Simulation summary

In the lab, Sr2YNbO6 (P21/c) shows a volume of 14.05 Å³/atom (293 K, diffraction). According to r²SCAN, monoclinic double perovskite strontium yttrium niobate has a volume of 14.1 Å³ per atom.
Experimentally, CrCl2 (Pnnm) has a volume of 23.00 Å³/atom (diffraction). At the r2SCAN+rVV10 level, chromium(II) chloride (C2/m, no. 12) shows a volume of 22.4 Å³ per atom.
At the r2SCAN+rVV10 level, YRhSi (Pnma) shows a volume of 17.8 Å³ per atom.
At the r²SCAN level, epsilon-Cu3Sb (Pmmn) shows a volume of 14.7 Å³ per atom.
Experimentally, SrSi2B2O8 (Pnma) has a volume of 11.08 Å³/atom (diffraction). At the r²SCAN level, pekovite (SrSi<sub>2</sub>B<sub>2</sub>O<sub>8</sub>) shows a volume of 11.1 Å³ per atom.
At the r²SCAN level, Hf5Cd2Sn3B6 (P3m1) shows a volume of 15.8 Å³ per atom.
According to r²SCAN, La2Ru2Al (P21/c) has a volume of 22.3 Å³ per atom.
According to r²SCAN, Sr<sub>3</sub>Ti<sub>2</sub>Nb<sub>2</sub>O<sub>12</sub> (R3, no. 146) has a volume of 12.9 Å³ per atom.
According to r2SCAN+rVV10, BiCuSe<sub>2</sub> (P6<sub>3</sub>mc, no. 186) has a volume of 24.1 Å³ per atom.
As measured, TaS2 (Fmm2) has a volume of 35.06 Å³/atom (diffraction). At the r2SCAN+rVV10 level, 1T-tantalum disulfide shows a volume of 19.5 Å³ per atom.
According to r2SCAN+rVV10, RbYZnTe<sub>3</sub> (Pnma, no. 62) has a volume of 34.9 Å³ per atom.
Measurements on UN (Fm-3m) find a volume of 14.56 Å³/atom (diffraction). At the PBE level, uranium nitride (Fm-3m, no. 225) (no spin) shows a volume of 14.3 Å³ per atom.
According to PBE, AcRh (Cmcm, no. 63) has a volume of 26.2 Å³ per atom.
According to r²SCAN, YRu<sub>2</sub> (Fd-3m, no. 227) has a volume of 17.6 Å³ per atom.
According to r2SCAN+rVV10, CsLaS<sub>2</sub> (R-3m, no. 166) has a volume of 32.3 Å³ per atom.
According to r2SCAN+rVV10, BaTh4N5 (P4/nmm) has a volume of 18.1 Å³ per atom.
As measured, ThSe (Fm-3m) has a volume of 25.19 Å³/atom (diffraction). According to PBE, ThSe (Fm-3m) has a volume of 26.2 Å³ per atom.
According to PBE, Ce3InN (Pm-3m) (no spin) has a volume of 23.7 Å³ per atom.
At the r2SCAN+rVV10 level, Rb5TeCl3 (P4/mmm) shows a volume of 36.2 Å³ per atom.
As measured, PrMg (Pm-3m) has a volume of 29.21 Å³/atom (diffraction). At the r²SCAN level, B2 PrMg shows a volume of 30.2 Å³ per atom.
In the lab, NaScO2 (R-3m) shows a volume of 11.77 Å³/atom (diffraction). At the r²SCAN level, O3-NaScO<sub>2</sub> shows a volume of 11.6 Å³ per atom.
According to r2SCAN+rVV10, AuSbTe (C2/c, no. 15) has a volume of 27.2 Å³ per atom.
According to r²SCAN, Ca2AsBr (I41/amd) has a volume of 27.9 Å³ per atom.
According to r2SCAN+rVV10, Na<sub>2</sub>SrCl<sub>4</sub> (Pbam, no. 55) has a volume of 26.0 Å³ per atom.